DFT results

[DFT-r2SCAN] Fe2CoBe (space group F-43m): average volume per atom = 10.4 Å3/atom
[DFT-r2SCAN] tau-Co20Al3B6(100) slab: surface energy = 2.62 J m-2
[r²SCAN+rVV10] Ca2Si (space group P-62m): ΔE_f = -0.51 eV atom⁻¹ [experiment: Ca2Si (Pnma): formation enthalpy = -168 kJ/mol (powder, 298 K, Knudsen effusion mass spectrometry and microbalance)]
[DFT-r2SCAN] TiVN2 (space group P2/c): average volume per atom = 9.2 Å3/atom
[DFT-r2SCAN] Zr3O (space group R-3m): modulus of elasticity in shear = 83 GPa, elastic modulus (E) = 208 GPa
[r²SCAN+U] usovite-type Ba2CaCoFe2F14 (remark: the magnetic order is undecided): maximum on-site magnetic moment = 4.05 μB, saturation magnetisation μ_0M_s = 0.30 T, ferromagnetic stabilization energy relative to the lowest competing magnetic order = -17 meV per magnetic atom
[DFT-r2SCAN] Sr3La2As4 (space group Cmcm): net magnetization = 0.00 Bohr magnetons per atom
[DFT-r2SCAN] TaOs8C (space group Cmcm): modulus of elasticity in shear = 210 GPa, elastic modulus (E) = 534 GPa
[r²SCAN+U+rVV10] CuMoO3 (space group R-3m): calculated smallest direct gap = 1.55 eV
[r²SCAN+rVV10] Y2NiSnSe6 (space group C2/m): ΔE_f = -1.24 eV atom⁻¹
[DFT-HSE06] BaZr(BO3)2 (space group R-3): calculated smallest direct gap = 6.05 eV
[r²SCAN+rVV10] AgPtSe2 (space group C2/m): mass density = 9.49 g/cm^3, energy relative to the most stable decomposition products = 26 meV atom⁻¹, crystal binding energy relative to isolated atoms = 3.98 eV atom⁻¹, DOS at E_F = 0.16 per eV per atom
[r²SCAN+rVV10] CuAlSn2P4 (space group I-4): average volume per atom = 21.8 Å3/atom
[DFT-r2SCAN] Sc2MoN4 (space group P3m1): ΔE_f = -1.33 eV atom⁻¹
[HSE06+D3] InTaS4 (space group P2/c): average volume per atom = 20.8 Å3/atom
[DFT-r2SCAN] FeSbAs (space group Pmn2_1): maximum on-site magnetic moment = 2.01 μB, saturation magnetisation μ_0M_s = 0.00 T, modulus of the electron spin polarization P(E_F) = 0.00 %, ferromagnetic stabilization energy relative to the lowest competing magnetic order = -21 meV per magnetic atom
[DFT-r2SCAN] Fe8Ge2Si9 (space group Cmmm): maximum on-site magnetic moment = 0.11 μB, saturation magnetisation μ_0M_s = 0.00 T, modulus of the electron spin polarization P(E_F) = 0.00 %
[DFT-r2SCAN] HoRuB2(210) slab (space group Pnma): surface energy = 2.18 J m-2
[DFT-HSE06] BaCu2S2 (space group P2_1/c): calculated smallest direct gap = 2.19 eV [experiment: BaCu2S2 (α, Pnma): band gap = 2.3 eV]
[DFT-r2SCAN] cuprite-type Au2O: ΔE_f = 0.06 eV atom⁻¹
[DFT-r2SCAN] ZnSiO3 (space group P63/mmc): ΔE_f = -2.15 eV atom⁻¹ [experiment: ZnSiO3 (phase not stated): formation enthalpy = -1260 kJ/mol (298 K)]
[DFT-r2SCAN] Sr4S3 (space group I-43d): mass density = 3.99 g/cm^3, energy relative to the most stable decomposition products = 363 meV atom⁻¹, crystal binding energy relative to isolated atoms = 4.04 eV atom⁻¹, DOS at E_F = 0.44 per eV per atom
[DFT-r2SCAN] Zr3Ti2Mn3 (space group P6/mmm): average volume per atom = 17.8 Å3/atom
[DFT-r2SCAN] Be3P2 (space group P-42_1m): net magnetization = 0.00 Bohr magnetons per atom
[DFT-r2SCAN] LiAgGeO2 (space group P1): ΔE_f = -1.51 eV atom⁻¹
[rev-vdW-DF2] GeAs2S (space group P-3m1): average volume per atom = 22.5 Å3/atom
[DFT-r2SCAN] Cr5B4 (space group Pmmn): ΔE_f = -0.36 eV atom⁻¹
[PBEsol+DMFT at 600 K with a fixed double counting, paramagnetic] CoPd2Te2 (space group Ibam), double counting: fixed, bands: pbesol, kelvin: 600: charge gap of the paramagnetic DMFT solution = 0.0 eV, DMFT mass enhancement 1/Z = 1.24, Sommerfeld coefficient γ per formula unit from DMFT = 5.7 mJ/(mol K²), DMFT long-time local moment along one axis in the paramagnetic state, maximum over sites = 0.17 μB, largest unscreened (instantaneous) local moment along one axis within DMFT = 1.41 μB
[DFT-r2SCAN] ZnMn4S5 (space group I-4m2): mass density = 3.53 g/cm^3, energy relative to the most stable decomposition products = 5 meV atom⁻¹, crystal binding energy relative to isolated atoms = 4.00 eV atom⁻¹
[derived from the RPA on the spins' coupling (on r²SCAN+U's orbitals)] AgMo3O6(PO4)2 (space group P21/m) (remark: too small to rank the orders): ΔE_RPA = E(FM) − E(lowest antiparallel order) = 1 meV per magnetic atom
[r²SCAN+rVV10] AuCAs (space group P63mc): calculated E_gap = 0.40 eV
[PET-MAD, harmonic, on a structure that the potential relaxed and DFT didn't] Ca2Y2O5 (space group Pbam): lowest zone-center optical phonon frequency (MLIP, imaginary shown as negative) = 36 cm^-1, maximum phonon frequency at Γ from a machine-learned interatomic potential (no NAC) = 615 cm^-1, lowest cell-doubling zone-boundary phonon frequency (MLIP, imaginary modes shown as negative) = 22 cm^-1, imaginary soft-mode frequency from an ML potential (most negative value, 0 if none) = 0 cm^-1, MLIP maximum phonon frequency = 632 cm^-1, MLIP-predicted mean phonon wavenumber = 297 cm^-1